According to PET-OMat-S (machine-learned potential), a neutral lithium monovacancy (next to 8 Li) in cubic Li3Sb (supercell size: 32 atoms, chemical potential limit: Sb-rich) has a defect formation energy of -0.10 eV. At the DFT (PBEsol) level, the (10-10) surface of ScInGa2O6 (space group P-3m1) (5.7 Å film) shows a VBM depth below vacuum of 6.71 eV. At the DFT (PBEsol) level, Ta2MoN3 (space group R32) shows a heat of formation of -1.09 eV/atom. According to r2SCAN meta-GGA, a neutral indium monovacancy in orthorhombic AlGaInN3 (space group Imm2) (supercell size: 30 atoms) has a net spin magnetisation per cell of 3 μB and a maximum local spin moment of 0.511 μB. At the DFT (PBE) level, the cubic CoMnBe2 (110) surface (space group Fm-3m) (film 7.4 angstroms in thickness) shows a density of states within about 0.2 eV of the Fermi energy of 0.625 states/eV per atom, a spin polarization near the Fermi level of -17.48 % and a maximum local spin moment of 2.921 μB. According to DFT (PBEsol), neutral antisite titanium on the aluminum sublattice in orthorhombic AlCuTi2 (space group Pmmm) (32-atom simulation cell, with respect to the elemental phases) has a defect formation energy of 1.15 eV. According to PBE0@PBE, AgTlSe (space group Pnma) has a calculated smallest direct gap of 1.863 eV. At the DFT (PBE) level, a thin film exposing the (10-10) face of ZnSe (≈10 Å thick, Se → Te substitution at the outermost Se sites) shows a VBM depth below vacuum of 4.92 eV. At the PET-OMAD-S+D3(BJ) (machine-learned potential) level, nitrogen incorporated on the sulfur sublattice (site 2 of 5) in monoclinic Zn3Hg2S5 (space group Cm) (1 out of 15) shows a substitution energy E_sub of 2.90 eV. At the DFT (PBE) level, a neutral W vacancy (next to 10 Si) in W2GeSi3 (space group Cmmm) (24-atom cell, from the pure elements) (remark: doubtful: it includes the strain energy of another functional's geometry) shows a defect formation energy of 3.22 eV. According to HSE06@PBE, Ca2SeTe (space group R3m) has a calculated smallest direct gap of 3.235 eV. At the MS2 level, the (11-20) surface of NbS (space group P-6m2) (9.8 Å film) shows a WF of 4.10 eV. According to SevenNet-0 (machine-learned potential), CaAl2SnO6 (space group R-3) has a heat of formation of -2.63 eV/atom. According to DFT (PBE), Li4Mg (space group C2/m) (remark: doubtful: it includes the strain energy of another functional's geometry) has a heat of formation of -0.02 eV/atom. According to PBE+U, Ti2AlGaO6 (space group R3) (remark: doubtful: it includes the strain energy of another functional's geometry) has a ΔH_mix relative to TiAlO3 (R3c) and TiGaO3 (R3c) of 3.857 meV per atom. According to DFT (PBE), the trigonal Ga3P2As (11-20) surface (space group P3m1) (film 3.9 angstroms in thickness) has a VBM depth below vacuum of 5.44 eV. According to DFT-LDA, the hexagonal InMo3Te3 (0001) surface (space group P6_3/m) (film 4.6 angstroms in thickness) (remark: doubtful: it includes the strain energy of another functional's geometry) has a surface energy σ of 1.03 J m⁻². At the HSE06 hybrid DFT level, the tetragonal ZnCa2N2 (110) surface (space group I4/mmm) (film 10.0 angstroms in thickness) shows a calculated smallest direct gap of 1.991 eV. In experiments on bulk ZnCa2N2 (crystalline ZnCa2N2, I4/mmm), the smallest direct gap is 1.9 eV (powder). At the DFT (PBEsol) level, the monoclinic MgGeO3 (100) surface (space group C2/m) (film 6.2 angstroms in thickness) shows a VBM depth below vacuum of 7.91 eV. At the optB86b-vdW level, an atomically thin sheet of trigonal GeSe2 (space group P-3m1) (thickness of 2 layers) shows a cleavage energy of 0.37 J m⁻². At the DFT (PBE) level, Ti substituting for Hf in HfPtSe3Te (space group P3m1) (1 in 4) (remark: doubtful: it includes the strain energy of another functional's geometry) shows a substitution energy E_sub of 0.95 eV. According to r2SCAN meta-GGA, orthorhombic CdGeAs2 (space group Aem2) has a lattice parameter a of 8.429 Å, a unit-cell parameter b of 8.383 Å and a cell parameter along the c axis of 11.56 Å. At the r2SCAN meta-GGA level, alpha-berlinite (AlPO4) (remark: doubtful: it includes the strain energy of another functional's geometry) shows a heat of formation of -2.92 eV/atom. In the lab, it shows a formation enthalpy of -1733.4 kJ/mol, or -2.9942 eV/atom (berlinite, 298.15 K). At the DFT (PBEsol) level, the (11-20) surface of TiN (space group P-6m2) (7.2 Å film) (remark: doubtful) shows a maximum local spin moment of 0.200 μB. At the r²SCAN+rVV10 level, fluorite-type Ga2Pt (remark: doubtful) shows a density of states within about 0.4 eV of the Fermi energy of 0.416 states/eV per atom. At the PET-MAD-S 1.6 (machine-learned potential) level, antimony incorporated on the germanium sublattice (site 1 of 7) in monoclinic SnGe7C4 (space group Cm) (1 out of 21) shows a substitution energy E_sub of 1.05 eV. According to PW91, gamma-AlTi has a volume per atom of 16.4 Å³ per atom. According to WC, scandium incorporated on the barium sublattice in trigonal HfBaCs2S4 (space group P-3m1) (1 out of 4) (remark: doubtful: it includes the strain energy of another functional's geometry) has a substitution energy E_sub of -2.09 eV. At the DFT (PBEsol) level, a neutral gadolinium monovacancy in rock-salt GdS (supercell size: 32 atoms) (remark: not the ground state) shows a mean outward relaxation of the nearest neighbours around the defect of -0.011 Å and a maximum atomic displacement in the host lattice of 0.011 Å. At the TPSS level, an atomically thin sheet of monoclinic MoWS4 (space group C2/m) (1 ML) shows a VBM depth below vacuum of 5.85 eV. According to PET-OMAD-S+D3(BJ) (machine-learned potential), neutral antisite tin on the silicon sublattice (next to 4 Sn) in rhombohedral Sn3Ge4Si3 (space group R3m) (30-atom simulation cell, with respect to the elemental phases) has a defect formation energy of 0.07 eV. At the r2SCAN meta-GGA level, monoclinic Zn2Cd2S3Se (space group Cm) shows a calculated widest DOS gap near the Fermi level EF of 1.781 eV and a calculated occupied-unoccupied gap of 1.781 eV.